CoNiAsSb [P3m1], (11-20) surface, 7.4 Å film; PBEsol; average nearest-neighbor distance: 2.351 Å; separation of the film's two opposite outermost atomic planes: 6.229 Å; minimum interatomic distance: 2.255 Å
Ba2SrTi3O9 [Pmm2], neutral O vacancy (site 5 of 6), 30-atom cell; r2SCAN (remark: doubtful: the moment doesn't fit the electron count, so bands are partly filled on this k-mesh); M_tot per cell: 1.757 Bohr magnetons; largest on-site spin moment: 0.228 Bohr magnetons
(001)-oriented C49-titanium disilicide surface, 7.1 Å film; PET-OMat-S (machine-learned potential); E_surf: 1.66 J/m^2
W₃S₅Te, 2D form; PBE (remark: doubtful); conduction band minimum below the vacuum level: 3.30 eV
β-molybdenum(IV) telluride, 2D form, 2 layers; PBE; vacuum work function: 4.47 eV; vs experimental value: MoTe2 (1T' (monoclinic), P21/m): work function 4.5 eV (film, UPS)
MgGa2O4 [I41/amd], In substituting for Ga, 1 in 8; PET-MAD-S 1.6 (machine-learned potential); substitutional energy: 1.12 eV
indium gallium telluride InGaTe₂ [R3̄m], (112̄0) facet, 6.4 Å film; MACE-MPA-0 (machine-learned potential); E_surf: 0.28 J/m^2
Si₃GeC₄, 2D form; GFN1-xTB (tight binding) (remark: doubtful: the cell and its end members may not have kept one structure); mixing energy relative to isostructural SiC and GeC sheets: -27.19 meV/atom
magnesium metavanadate (MgV₂O₆) [C2/m], neutral missing oxygen atom (2-fold site), 27-atom cell; LDA; computed width of the largest electronic gap close to EF: 1.870 eV; computed E_gap (HOMO-LUMO): 0.279 eV
Pb5S3Te2 [R-3m], (11-20) surface, 6.5 Å film; MACE-MPA-0 (machine-learned potential); E_surf: 0.38 J/m^2
Cu3AsSe4 [I-42m], Sn substituting for As, 1 in 4; PBE; substitutional energy: -1.04 eV
(010)-oriented Ga₃AlPAs₃ surface [Cm], 6.0 Å film; r2SCAN; computed Eg (direct): 0.765 eV
Ir2B3 [C2/m], (100) surface, 5.2 Å film; PBE; E_surf: 1.63 J/m^2
(112̄0)-oriented NaNCO surface [R3m], 3.5 Å film; LAK; conduction band minimum below the vacuum level: 1.47 eV
indium aluminum gallium arsenide In₃AlGaAs₅ [Cm], (010) facet, 4.2 Å film; r2SCAN+D3(BJ)-ATM (remark: doubtful: it includes the strain energy of another functional's geometry); E_surf: 0.62 J/m^2
Hf3WC4 [R-3m], neutral W vacancy, 32-atom cell; PBE; mean radial shift ⟨Δr⟩ of the defect's first neighbours (negative if inward): 0.073 Å; maximum atomic displacement in the host lattice: 0.086 Å
tungsten molybdenum oxide WMoO₆ [Pmn2₁], 2D form, 2 layers; r2SCAN+rVV10; electron effective mass: 0.54 m0
tetradymite-type Sb₂SeTe₂, 2D form, 2 layers; PBE+D3(BJ); computed electronic band gap: 0.39 eV; vs experimental value: bulk Sb2SeTe2 (R-3m): band gap 0.34 eV (296 K, optical transmission)
(110)-oriented thortveitite-type magnesium diphosphate surface, 10.0 Å film; PBEsol; average nearest-neighbor distance: 1.626 Å; separation of the film's two opposite outermost atomic planes: 9.094 Å; minimum interatomic distance: 1.522 Å
Pt₂SSe₃ [Pm], 2D form, 2 layers; rev-vdW-DF2 (remark: doubtful); ionisation energy: 5.05 eV
Sn3S2Se4 [P3m1]; PBE+D3(BJ); a-axis length: 3.777 Å; c-axis lattice parameter: 17.96 Å
scandium aluminum nitride Sc₅AlN₆ [P2/m], magnesium-for-scandium substitution (site 3 of 3), 20% Mg; PBEsol; a-axis length: 5.394 Å; b-axis length: 3.111 Å; c-axis lattice parameter: 7.621 Å; average distance from the dopant site to its 6 nearest neighbors: 2.266 Å; change in average atomic volume: -0.860 %
2H-tungsten disulphide [P6₃/mmc], neutral missing tungsten atom, 24-atom cell, W-rich; PET-OMAD-S+D3(BJ) (machine-learned potential); formation enthalpy: 6.25 eV
intermetallic NaBi, (110) slab, about 7 Å thick ({100} on the underlying cubic axes), with Rb for the outermost Na; WC (remark: doubtful); average DOS within approximately ±0.2 eV of the Fermi level: 1.073 states/eV per atom
GeSe, sheet; PW91; ionisation energy: 4.65 eV
Hf3Si3N8 [C2]; PBE; electron effective mass: 0.63 m0
niobium mononitride (NbN) [I4₁md], (110) facet, 6.1 Å film; PBE (remark: doubtful: it includes the strain energy of another functional's geometry); E_surf: 2.77 J/m^2
La₃AgGeS₇ [P6₃]; rSCAN; computed width of the largest electronic gap close to EF: 2.299 eV; computed E_gap (HOMO-LUMO): 2.299 eV; vs experimental value: band gap 2.5 eV (hexagonal)
ZrO2 [Pca21], (100) surface, 5.3 Å film; HSE06@PBE; computed Eg (direct): 5.632 eV; vs experimental value: bulk ZrO2 (monoclinic, P21/c): smallest direct gap 5.3 eV (electron energy loss spectroscopy)
W₂MoS₄Se₂ [Cm], 2D form, 2 layers; r2SCAN+D3(BJ) (remark: doubtful); conduction band minimum below the vacuum level: 4.02 eV
HfTi2VO8 [Pm], neutral Hf-on-Ti antisite (site 2 of 2), 24-atom cell; WC; computed width of the largest electronic gap close to EF: 1.035 eV; computed E_gap (HOMO-LUMO): 0.000 eV
(110)-oriented zinc-blende aluminium phosphide surface, 3.9 Å film; HSE06@PBE; ionisation energy: 6.54 eV